DFT results

the RPA on formation and cohesion (on PBEsol's orbitals) gives C15 Ni₂Sc an energy of formation from the elements within the RPA of -0.49 eV/atom. Measurements on it find a formation enthalpy of -129 kJ/mol (powder, direct synthesis calorimetry).
the RPA on formation and cohesion (on PBEsol's orbitals) gives ZrTiB4 (space group Immm) (remark: from hcp Zr and hcp Ti) an energy of formation from the elements within the RPA of -1.02 eV/atom.
the RPA on formation and cohesion (on PBEsol's orbitals) predicts that Ba2ZnAs2 (space group Ibam) (remark: from grey As) has an energy of formation from the elements within the RPA of -1.12 eV/atom.
the RPA on formation and cohesion (on r2SCAN's orbitals) gives WC-type NbN (space group P-6m2) an energy of formation from the elements within the RPA of -1.23 eV/atom and a RPA cohesive energy of 7.10 eV/atom. Experimentally, NbN (phase not stated) has a formation enthalpy of -237.7 kJ/mol (298 K) and a cohesive energy of 347 kcal/mol.
the RPA on formation and cohesion (on PBEsol's orbitals) gives orthorhombic Ni₂Si an energy of formation from the elements within the RPA of -0.46 eV/atom. In the lab, it shows a formation enthalpy of -34.1 kcal/mol (orthorhombic, 298 K).
the RPA on formation and cohesion (on PBEsol's orbitals) gives Sr₂BaSb₂ (space group P3̄m1, trigonal) an energy of formation from the elements within the RPA of -1.19 eV/atom and a RPA cohesive energy of 3.22 eV/atom.
the RPA on formation and cohesion (on PBEsol's orbitals) gives RhSbO₄ (space group P4̄2₁m, tetragonal) an energy of formation from the elements within the RPA of -1.21 eV/atom and a RPA cohesive energy of 4.16 eV/atom.
the RPA on formation and cohesion (on r2SCAN's orbitals) gives NaVN2 (space group I-42d) an energy of formation from the elements within the RPA of -0.65 eV/atom.
the RPA on formation and cohesion (on PBEsol's orbitals) predicts that In₂NiLi (space group Fm3̄m, cubic) (remark: from fcc In) has an energy of formation from the elements within the RPA of -0.28 eV/atom.
the RPA on formation and cohesion (on PBEsol's orbitals) gives SnNaN (space group P6₃mc, hexagonal) (remark: from white Sn) an energy of formation from the elements within the RPA of -0.18 eV/atom.
the RPA on formation and cohesion (on PBE's orbitals) predicts that Nb2CS2 (space group R-3m) has an energy of formation from the elements within the RPA of -1.00 eV/atom and a RPA cohesive energy of 6.21 eV/atom.
the RPA on formation and cohesion (on PBEsol's orbitals) predicts that MgO has an energy of formation from the elements within the RPA of -3.02 eV/atom and a RPA cohesive energy of 4.90 eV/atom. In the lab, it shows a formation enthalpy of -601.24 kJ/mol (periclase, 298.15 K) and a cohesive energy of 1000 kJ/mol (enthalpy of atomization).
the RPA on formation and cohesion (on PBEsol's orbitals) predicts that KAuO2 (space group Pmmm) has an energy of formation from the elements within the RPA of -0.85 eV/atom and a RPA cohesive energy of 3.06 eV/atom.
the RPA on formation and cohesion (on PBEsol's orbitals) predicts that r-Al₂Ti (remark: from hcp Ti) has an energy of formation from the elements within the RPA of -0.43 eV/atom.
the RPA on formation and cohesion (on PBEsol's orbitals) predicts that Ti5As6 (space group P-31m) (remark: from hcp Ti and grey As) has an energy of formation from the elements within the RPA of -0.82 eV/atom.
the RPA on formation and cohesion (on PBE's orbitals) predicts that rock-salt ZrN (space group Fm3̄m, cubic) has an energy of formation from the elements within the RPA of -1.83 eV/atom and a RPA cohesive energy of 7.18 eV/atom. Experiment gives it a formation enthalpy of -88 kcal/mol (rock-salt, 298 K) and a cohesive energy of 7.48 eV per atom (NaCl type).